Computed values

[GGA-PBEsol] Pd3ZnO6 (palladium zinc oxide) (Cmmm), neutral palladium vacancy (6-fold site), 40-atom cell, μi = μi(pure element): formation enthalpy = 5.25 eV
[rev-vdW-DF2] TaW6Mo intermetallic (Cmmm), lead substituting for molybdenum, substituted fraction x = 1/4 (remark: doubtful: it includes the strain energy of another functional's geometry): substitutional energy = 4.16 eV
[GGA-PBEsol] La2Pd2In intermetallic (P4/mbm): V/N = 23.9 Å3/atom
[SOGGA] WAlO4 (tungsten aluminum oxide) (C2/m): V/N = 9.9 Å3/atom [observed: volume 9.78 Å³/atom (diffraction)]